Simulation summary

Crystal, Symmetry, Theory, Bulk elastic modulus [GPa], expt.
cubic ordered Sn₀.₃₇₅Si₀.₆₂₅, "P4̄3m, No. 215", vdW-DF-cx, 67, -
Tl3CO3F, P63/m, SevenNet-0 (machine-learned potential), 17, -
ZnP2, P63/mmc, LDA, 95, "ZnP2 (P41212): bulk modulus 63.6 GPa (single crystal, ultrasonic velocities)"
monoclinic Sr₂CaPbTe₄, "P2/m, No. 10", MACE-MPA-0 (machine-learned potential), 36, -
orthorhombic Al₆P₅As, "Pmm2, No. 25", PET-OMAD-S (machine-learned potential), 80, -
tetragonal ZrGaIn₂, "I4/mmm, No. 139", HSE, 93, -
monoclinic VWGe₂Si₂, "C2/m, No. 12", GGA-PBEsol, 189, -
LuRu2B2, I4/mmm, GGA-PBEsol, 63, -
chalcopyrite ZnGeN₂, -, PET-OMat-S (machine-learned potential), 158, -
Ti2SnN, R3m, GGA-PBEsol, 160, -
cubic PtRhSi, "F4̄3m, No. 216", HSE, 238, -
orthorhombic ordered MnAl₀.₅In₁.₅, "Fmmm, No. 69", PET-OMat-S (machine-learned potential), 73, -
tetragonal Cd₂MgSTe₂, "I4̄m2, No. 119", PET-OMAD-S+D3(BJ) (machine-learned potential), 48, -
CaTi2Ga4, I4/mmm, GGA-PBEsol, 90, -
In2GaAl3N6, P3m1, GGA-PBEsol, 171, -
Ir2CuZn3, Cmmm, PET-OMAD-S (machine-learned potential), 187, -